Calculated properties

Y2O2Te (P-3m1) | r2SCAN (remark: without LO-TO splitting) | top zone-centre optical mode: 456 cm⁻¹
α-cristobalite SiO2 (P41212), +1% uniaxial strain along [001] | PBEsol | lowest zone-center optical phonon frequency (negative if imaginary): 29.87 cm⁻¹
tetragonal NiAu4Ag (P4/mmm, no. 123), shear strain of +3% between the [100] and [001] directions | BEEF-vdW | calculated bandgap: 0.00 eV
monoclinic ordered AuGaS0.5Se1.5 (C2, no. 5) | rev-vdW-DF2 (remark: without LO-TO splitting) | top zone-centre optical mode: 316 cm⁻¹
half-Heusler YPtSb, uniaxially strained by -2.25% along [111] | r²SCAN0 | calculated bandgap: 1.45 eV; vs measured: unstrained YPtSb (F-43m): band gap = 0.16 eV (high-temperature resistivity)
TaNbCu3Al3 (P4mm), +3% biaxial strain in the (001) plane, other dimensions held | PBEsol | DOS near E_F (about ±0.2 eV): 0.538 states/eV per atom | energy relative to the unstrained structure: 25.11 meV atom⁻¹ | mean in-plane stress (negative in compression): 8.584 GPa
Sc2Co3Ga (R-3m) | LDA | atomic volume: 13.2 Å^3/atom
orthorhombic LaTiNO2 (I2_12_12_1, no. 24) | PBEsol+DMFT | maximum long-time d-shell magnetic moment in the paramagnetic phase: 0.000 Bohr magnetons | largest instantaneous d-shell magnetic moment: 1.262 Bohr magnetons
Sr3CaAg6In2 (Pm) | PBEsol | E_form: -0.32 eV/atom
SrNi4O8 (R-3m) | HSE06 | calculated bandgap: 1.52 eV
monoclinic InGaSe3 (Cc, no. 9) | PBEsol | Debye temperature Θ_D from the average sound velocity: 193.6 K
cubic MgYScAl (F-43m, no. 216) | HSE06 | lowest zone-center optical phonon frequency (negative if imaginary): 186.5 cm⁻¹
C38-type MnAlGe, P = 20 GPa | PBEsol+SOC | magnetization M: 0.63 μ_B/atom; vs measured: MnAlGe (Cu2Sb type, P4/nmm) at ambient pressure: saturation moment per atom = 0.567 μB (spontaneous moment)
HfZr2S4Se2 (P-3m1) | r²SCAN+D3(BJ) | E_form: -1.78 eV/atom
HfIrGe (P-6m2) | MACE-MPA-0 (machine-learned potential) | E_form: -0.78 eV/atom
HfNi (P4/nmm) | SOGGA | atomic volume: 15.5 Å^3/atom
cubic LiHfPdIn (F-43m, no. 216) | PBEsol | elastic constant C44: 96.09 GPa | Poisson's ratio (Hill): 0.269 | polycrystalline P-wave velocity: 4.546 km/s | polycrystalline shear wave velocity: 2.554 km/s | Debye temperature Θ_D from the average sound velocity: 331.4 K
LuBrI2 (P21/m) | vdW-DF-cx (remark: doubtful: it relaxed to a cell whose proportions differ from the given one's by over 8%) | direction-averaged hole mass m_h (harmonic mean): 1.043 m0
monoclinic AlTaO4 (C2/m, no. 12) | DD-PBE0 | calculated bandgap: 6.72 eV
orthorhombic ScGa2N3 (Imm2, no. 44), lattice fixed to that of ScIn2N3 | r2SCAN | lowest zone-center optical phonon frequency (negative if imaginary): 137.5 cm⁻¹ | direction-averaged optical dielectric constant: 6.701 | mean long-wavelength refractive index: 2.589
MgCdTe2 (P-4m2), +1.2% biaxial strain in the (001) plane | PBEsol | energy relative to the unstrained structure: 1.071 meV atom⁻¹ | mean in-plane stress (negative in compression): 0.432 GPa
RbPbTlBr6 (P312), +0.75% biaxial strain in the (11-20) plane | PBEsol | atomic volume: 39.7 Å^3/atom
TiSi3C4 (R3m), at 4 GPa | PET-MAD-S 1.6 (machine-learned potential) | atomic volume: 10.8 Å^3/atom
monoclinic ordered Cd0.5Hg0.25Zn0.25Te0.25Se0.5S0.25 (Pm, no. 6) | HSE06 | calculated bandgap: 0.89 eV